DFT results

Task: estimate the MACE-MPA-0 (machine-learned potential) result for La2ScAlO6 (lanthanum scandium aluminum oxide) (P4/mmm).
Answer: elastic tensor component C44 96.18 GPa, polycrystalline Poisson's ratio ν (Hill average) 0.257, longitudinal sound velocity v_l (polycrystalline) 7.197 km/s, isotropic aggregate V_S 4.119 km/s and elastic-constant Debye temperature T_D 591.3 K

Task: estimate the DFT (LDA) result for Ga-III (I4/mmm).
Answer: elastic tensor component C44 7.50 GPa

Task: estimate the MACE-MPA-0 (machine-learned potential) result for InGaS3 (indium gallium sulfide) (R32).
Answer: elastic tensor component C44 14.41 GPa, polycrystalline Poisson's ratio ν (Hill average) 0.378, longitudinal sound velocity v_l (polycrystalline) 4.900 km/s, isotropic aggregate V_S 2.170 km/s and elastic-constant Debye temperature T_D 265.6 K

Q: What does PET-OMAD-S (machine-learned potential) give for Ga2Al3BSb6 (P3m1)?
A: The elastic tensor component C44 is 24.70 GPa, the polycrystalline Poisson's ratio ν (Hill average) is 0.271, the Vickers hardness (empirical model) is 4.361 GPa, the longitudinal sound velocity v_l (polycrystalline) is 4.318 km/s, the isotropic aggregate V_S is 2.419 km/s and the elastic-constant Debye temperature T_D is 267.3 K.

Task: estimate the SevenNet-0 (machine-learned potential) result for Ag2ScAlO4 (silver scandium aluminum oxide) (P-3m1).
Answer: elastic tensor component C44 14.28 GPa and polycrystalline Poisson's ratio ν (Hill average) 0.361

Q: What does revPBE give for cubic ZrC?
A: The elastic tensor component C44 is 149.7 GPa, the polycrystalline Poisson's ratio ν (Hill average) is 0.206, the longitudinal sound velocity v_l (polycrystalline) is 8.108 km/s, the isotropic aggregate V_S is 4.934 km/s and the elastic-constant Debye temperature T_D is 686.5 K.
Measurements on it find a C44 of 160 GPa (rock salt (B1)), a Poisson's ratio of 0.196 (cubic, 293 K, polycrystal average from single-crystal data), a longitudinal speed of sound of 8.24 km/s (298 K) and a Debye temperature of 700 K (from elastic constants, per gram-atom basis, average or preferred value).

Task: estimate the PET-OMat-S (machine-learned potential) result for La2FeAlO6 (R-3).
Answer: elastic tensor component C44 91.18 GPa

Q: What does DFT-PBE give for Mo?
A: The elastic tensor component C44 is 103.5 GPa, the polycrystalline Poisson's ratio ν (Hill average) is 0.304, the longitudinal sound velocity v_l (polycrystalline) is 6.531 km/s, the isotropic aggregate V_S is 3.467 km/s and the elastic-constant Debye temperature T_D is 459.1 K.
Measurements on it find a C44 of 111 GPa (single crystal, 298 K), a Poisson's ratio of 0.32 (bcc, 298 K), a longitudinal speed of sound of 6250 m/s (298 K), a transverse speed of sound of 3.35 km/s (polycrystal, 295 K) and a Debye temperature of 450 K (bcc).